Y2CuAl3 in #156, (11-20) surface plane, 4.4 Å film; r²SCAN+D3(BJ)-ATM; density of states N(E) averaged over approximately EF ± 0.2 eV 0.782 states/eV per atom
β-ZnP2 in #14, Cl incorporated on the P sublattice (Cl_P) (site 3 of 4), 1 in 16; DFT (r2SCAN); computed largest spacing between adjacent energy levels near the Fermi level 1.042 eV; computed occupied-unoccupied gap 1.042 eV [measured: undoped ZnP2 (beta, monoclinic, P21/c): band gap 1.6 eV (exciton optical spectroscopy)]